First-principles data

- YOBr, sheet, on the lattice of SbOBr: rev-vdW-DF2 EA 2.75 eV
- MnWSb2 (P-3m1): RPBE calculated VBM–CBM gap 0.00 eV
- NaBiSeTe (P3m1): PET-OMat-S (machine-learned potential) cell volume per atom 37.6 Å³/atom
- CdS (P63mc): Stillinger-Weber (force field) cell volume per atom 24.8 Å³/atom; vs measured: CdS (F-43m): volume = 24.81 Å³/atom (diffraction)